Calculated properties

compound; symmetry; system; method; remark; result; experimental value
Sc2CF2; R-3m; +2.25% shear strain between [11-20] and [0001]; HSE06+D3(BJ); -; calculated smallest direct gap 2.350 eV; -
MnCaF6; P312; -; HSE06; -; "largest spin moment on one atom 2.873 μB; energy relative to the R-3 structure 16.44 meV/atom"; -
Ta2AgNaN4; P1; at 4 GPa; Hartree-Fock; -; calculated band gap 9.09 eV; -
AgGdOSe; P4/nmm; -; PBEsol; -; "hole mass (harmonic mean over directions) 0.381 m_e; largest spin moment on one atom 6.844 μB"; -
low-temperature monoclinic BaBiO3; P21/c; -; PBEsol; -; volume 16.4 Å³/atom; volume 16.36 Å³/atom (diffraction)
Co2PdPtNi5; P-1; P-1 order with 100% unlike pairs; PET-OMat-S (machine-learned potential); -; "shear modulus (Hill average) 86.17 GPa; Young's modulus (Hill average) 223.3 GPa; highest zone-centre vibration of the computed cell 268.1 cm⁻¹; energy relative to the Cm order -0.494 meV/atom; Poisson's ratio (Hill average) 0.296; longitudinal speed of sound in a polycrystal 5.192 km/s"; -
ordered Hf0.5Ti0.5Se2; C2; -; BEEF-vdW; doubtful: it includes the strain energy of another functional's geometry; formation energy -1.19 eV/atom; -
Rh4VMg3; R-3m; -; PBEsol; -; density of states within about 0.2 eV of the Fermi level 0.436 states/eV per atom; -